Within LDA, GeWO5 (I4mm) is found to have a computed direct band gap of 1.834 eV.
3R-molybdenum disulfide was studied in HSE06@PBE, where its computed direct band gap equals 2.344 eV.
Mg3S2Se (P3m1) was studied in HSE06, where its computed direct band gap equals 3.761 eV.
K2BiNbO6 (Fm-3m) (in the K2TaNbO6 lattice) was studied in GW (G₀W₀@PBEsol), where its computed direct band gap equals 2.184 eV.
double perovskite K2AgSbCl6 was studied in HSE06@PBE, where its computed direct band gap equals 3.339 eV.
Ca2ZrTiO6 (Fm-3m) was studied in PBEsol+U, where its computed direct band gap equals 2.582 eV.
Measurements on Sr2InTaO6 (P21/c) find a band gap of 3.84 eV (powder, diffuse reflectance). Within HSE06@PBE, Sr2InTaO6 (I4/m) is found to have a computed direct band gap of 6.056 eV.
aluminum chloride (R-3) was studied in HSE06, where its computed direct band gap equals 6.738 eV.
Within r2SCAN+rVV10, ruthenium tetroxide (C2/c) (under 4 GPa) is found to have a computed direct band gap of 2.496 eV.
ordered Hg0.5Zn0.5S0.875Se0.125 (P3m1) was studied in PBE, where its computed direct band gap equals 0.153 eV.
In experiments on unstrained BaZrO3 (cubic perovskite, Pm-3m), the smallest direct gap is 5.3 eV (Gamma-Gamma). Within GW (G₀W₀@PBE), cubic perovskite barium zirconate ((001) in-plane biaxial strain of +4.5%) is found to have a computed direct band gap of 4.442 eV.
WMoO6 (P4cc) (-1.5% biaxial strain in the (100) plane, other dimensions held) was studied in PBE, where its computed direct band gap equals 0.816 eV.